orthorhombic Zr2O2TeS (Imma) was studied in r²SCAN (remark: doubtful: it includes the strain energy of another functional's geometry), where its ΔH_f equals -2.6 eV atom⁻¹.
Within DD-r2SCANH, a sodium dopant on a potassium site (NaK) in cubic RbKHgTe (F-43m) (1 in 8) is found to have a calculated widest band gap in the vicinity of the Fermi level of 2.772 eV and a calculated occupied-unoccupied gap of 2.772 eV.
Within LDA, a magnesium dopant on an indium site (MgIn) (next to 1 P and 3 Sb) in rhombohedral In2Al3P3Sb2 (R3m) (1 in 8) (remark: doubtful: the moment doesn't fit the electron count, so bands are partly filled on this k-mesh) is found to have a calculated occupied-unoccupied gap of 0.000 eV.
the rhombohedral CuGePS (11-20) surface (R3m) (9.3 Å film) was studied in SevenNet-l3i5 (machine-learned potential), where its surface energy σ equals 0.5 J/m2.
A palladium dopant on a ruthenium site (PdRu) in rhombohedral RuTlF6 (R-3) (1 in 4) was studied in PBEsol+DMFT, where its largest persistent d-electron local moment in the paramagnet equals 2.638 Bohr magnetons and its largest instantaneous d-shell magnetic moment equals 2.855 Bohr magnetons.
The (100) face of tetragonal lithium hexafluoroplatinate(IV) (Li2PtF6) (P4_2/mnm) (9.3 Å film) was studied in r²SCAN (remark: doubtful: the gap is so narrow that the bands may be crossed or inverted), where its calculated lowest direct band-gap energy E_dir equals 0.110 eV.
Within PBEsol, rhombohedral zinc carbodiimide (ZnCN2) (R-3m) is found to have an average volume per atom of 10 A^3/atom. When ZnCN2 (I-42d) is measured, the volume is 13.16 Å³/atom (293 K, diffraction).
A neutral Sc interstitial in ScAlGe (P4/nmm) (24-atom cell) was studied in r²SCAN, where its near-Fermi-level density of states (DOS, window half-width ≈ 0.4 eV) equals 0.498 states/eV per atom.
Within LDA, a neutral missing aluminum atom (VAl) (site 3 of 6) in orthorhombic Ti4NiAgAl6 (Imm2) (24-atom cell) is found to have a near-Fermi-level density of states (DOS, window half-width ≈ 0.4 eV) of 0.815 states/eV per atom.
the cubic MnAuCuAl (110) surface (F-43m) (8.6 Å film) was studied in TASK, where its near-Fermi-level density of states (DOS, window half-width ≈ 0.2 eV) equals 0.305 states/eV per atom and its maximum local spin moment equals 4.385 Bohr magnetons.
the hexagonal GdPt2In (10-10) surface (P6_3/mmc) (7.9 Å film) was studied in PBEsol, where its surface energy σ equals 1.7 J/m2.
Within PET-OMat-S (machine-learned potential), the monoclinic Ba5SnS6 (010) surface (C2/m) (13.3 Å film) is found to have a surface energy σ of 0.5 J/m2.